First-principles data

crystal, space group, system, functional, remark, result, measured
trigonal Cd5HgS6, P3m1, in the Cd5HgSe6 lattice, DFT (PBE), -, computed band gap 0.47 eV, -
trigonal Si5C4Ge, P3m1, -, GFN1-xTB (tight binding), -, volume 13.8 Å³/atom, -
orthorhombic YIn3N4, Pmmm, -, DFT (PBE), doubtful, density of states within about 0.2 eV of the Fermi level 0.010 states/eV per atom, -
monoclinic In2Ga2NAs3, Pm, +0.5% (100) biaxial strain, DFT-LDA, -, computed band gap 0.00 eV, -
hexagonal boron nitride, -, -, GFN1-xTB (tight binding), -, shear modulus (Hill average) 79.68 GPa; Young's modulus (Hill average) 197.6 GPa; energy relative to the P-6m2 structure -0.34 meV/atom, "Young's modulus 85.91 GPa (hexagonal, ceramic, 296 K, hot-pressed, anisotropic, parallel direction); BN (zincblende, F-43m): shear modulus 399 GPa (single crystal, Brillouin scattering)"
rock-salt tin telluride, -, -, DFT (PBE), -, bulk modulus 40 GPa, bulk modulus 42 GPa (rock-salt)
orthorhombic PdCo2, Immm, -, vdW-DF2, doubtful: it relaxed to a cell whose proportions differ from the given one's by over 8%, magnetic moment 1.32 μB/atom, -
hexagonal WMoS2Se2, P-6m2, -0.5% (0001) biaxial strain, PET-OMAD-S+D3(BJ) (machine-learned potential), -, lowest optical phonon at the zone centre (negative if imaginary) 36.78 cm⁻¹, -
trigonal ScGe2SbTe5, P3m1, -1% (0001) biaxial strain, rev-vdW-DF2, -, strain normal to the (0001) plane 0.814 %, -
Sc2InN3, Immm, -, DFT (PBE), -, longest distance from Sc to its first shell of neighbours 2.296 Å, -
L12 Fe3Ga, -, -, DFT (r2SCAN), -, volume 12.1 Å³/atom, volume 12.67 Å³/atom (diffraction)
W2GeSi3, Cmmm, -, DFT (PBEsol), -, volume 13.7 Å³/atom, -
rhombohedral TiAlO3, R3c, +2% uniaxial deformation along [1-100], DFT (PBEsol), -, lattice constant a 5.027 Å; lattice constant c 13.29 Å; density 4.272 g/cm³; mean distance to the nearest neighbour 1.899 Å; shortest distance from Ti to its first shell of neighbours 1.999 Å; longest distance from Ti to its first shell of neighbours 2.100 Å, -
tetragonal MoCrN, P4/nmm, -, rSCAN, doubtful: it includes the strain energy of another functional's geometry, formation energy -0.28 eV/atom, -
orthorhombic FeRhNiAl, Pmmm, -, DFT (PBEsol), -, density 8.250 g/cm³; mean distance to the nearest neighbour 2.530 Å; lattice constant a 3.319 Å; lattice constant b 3.820 Å; lattice constant c 3.880 Å; mean distance from the Ni site to its 12 nearest neighbours 2.602 Å, -
tetragonal SrTaRu2Si2, P4mm, -, MACE-MPA-0 (machine-learned potential), -, shear modulus (Hill average) 33.81 GPa; Young's modulus (Hill average) 87.65 GPa; elastic constant C11 168.5 GPa; elastic constant C12 65.29 GPa; elastic constant C13 58.89 GPa; elastic constant C33 58.65 GPa, -
hexagonal Hf5CuSn3, P63/mcm, +1% (0001) biaxial strain, SevenNet-0 (machine-learned potential), -, volume 20.9 Å³/atom, -
SnSiC2, P3m1, -3% uniaxial strain along [0001], DFT (r2SCAN), -, electron effective mass 0.39 m_e, -
tetragonal Pb2TiNbO6, P4/mmm, -1.5% (001) biaxial strain, DFT (PBE), -, volume 12.8 Å³/atom, -
RuCo2PtSi8, Pmmm, -, MACE-MPA-0 (machine-learned potential), -, bulk modulus 160 GPa, -
LiMgZnMn3O8, R3m, -1.5% biaxial strain in the (0001) plane, DFT (PBEsol), -, volume 9.6 Å³/atom, -
tetragonal GeSc2S2Te2, I-4m2, -, DFT (PBEsol), -, density 4.832 g/cm³; mean distance to the nearest neighbour 2.676 Å; lattice constant a 5.656 Å; lattice constant c 10.35 Å; mean distance from the Sc site to its 6 nearest neighbours 2.783 Å, -
Ga3In2Sb5, R3m, -, DFT (PBEsol), -, formation energy -0.08 eV/atom, -
NiSBr, -, "ultrathin sheet, in the CrSBr lattice", DFT (r2SCAN), -, work function 5.38 eV, -
trigonal Cd6SSe2Te3, P3m1, -, LAK, -, volume 33.2 Å³/atom, -
hexagonal Y2InGaO6, P-6m2, +2% uniaxial deformation along [1-100], WC, -, computed smallest direct gap 2.578 eV, -
rhombohedral Ni2Cu3, R-3m, +1% uniaxial deformation along [0001], EAM (force field), -, "energy relative to the unstrained cell 0.844 meV/atom; uniaxial stress, positive in tension 2.412 GPa", -
Ni5AgIn6, Pmmm, +4.5% shear strain between [100] and [010], DFT (PBE), -, density of states within about 0.4 eV of the Fermi level 0.527 states/eV per atom; energy relative to the unstrained cell 4.018 meV/atom; shear stress 1.651 GPa, -
orthorhombic CsCu2Br3, Cmcm, -3.6% (001) biaxial strain, DFT (r2SCAN), doubtful: it relaxed to a cell whose proportions differ from the given one's by over 8%, "energy relative to the unstrained cell 0.964 meV/atom; mean in-plane stress, positive in tension 0.180 GPa", -
Zr2NbCN2, Cm, Cm order with 44% unlike pairs, DFT (PBEsol), -, energy relative to the Pm order -7.246 meV/atom, -
GeSi5N8, Pm, -1.2% uniaxial strain along [001], DFT (PBEsol), -, lattice constant a 7.685 Å; lattice constant b 2.943 Å; lattice constant c 7.610 Å; density 3.598 g/cm³; mean distance to the nearest neighbour 1.738 Å; shortest distance from N to its first shell of neighbours 1.716 Å, -
hexagonal BeAl2P2S, P-6m2, -, DFT (r2SCAN), -, hole mass (harmonic mean over directions) 0.418 m_e, -